β-quartz GeO₂ by MACE-MPA-0+D3(BJ) (machine-learned potential) -> volume 16.5 Å³/atom [observed: GeO2 (P42/mnm): volume 9.23 Å³/atom (diffraction)]
InF, sheet by vdW-DF-cx -> ionization potential 4.87 eV
TiRuO₃ (space group R3c), at 2.5 gigapascals by PBEsol -> electron effective mass 0.84 m_e
ordered Cd₀.₈Hg₀.₂Se (space group I4̄m2) by PBEsol -> volume 28.4 Å³/atom
rock-salt MgSe by HSE06@PBE -> theoretical band gap 2.69 eV [observed: MgSe (zinc blende, F-43m): band gap 4.05 eV (300 K)]
NaCrO₂ (space group C2/m) by PBE (remark: doubtful) -> hole mass (harmonic mean over directions) 3.517 m_e
Fe₃C (space group Pnma) by r²SCAN -> density of states within about 0.4 eV of the Fermi level 0.545 states/eV per atom, spin polarisation near the Fermi level -32.22 %, largest spin moment on one atom 2.199 μB
SrZnPF (space group P4/nmm) by GW (G₀W₀@PBE) -> theoretical band gap 1.73 eV
Mg₃Hf₂O₇ (space group Cmc2₁), biaxially strained by +3% in the (001) plane by vdW-DF-C09 -> electron effective mass 0.39 m_e
Ga₂Se₂Te, 2D form by PBE -> mean distance to the nearest neighbour 2.646 Å, height between the outermost atoms 6.403 Å, lattice constant a 3.793 Å, mean distance from the Ga site to its 6 nearest neighbours 2.719 Å
Nb5N6 (space group P63/mcm) by rev-vdW-DF2 (remark: doubtful: it includes the strain energy of another functional's geometry) -> formation energy -1.36 eV/atom
LuGdRu₂C₄ (space group Pmma) by PBE+U -> largest spin moment on one atom 6.880 μB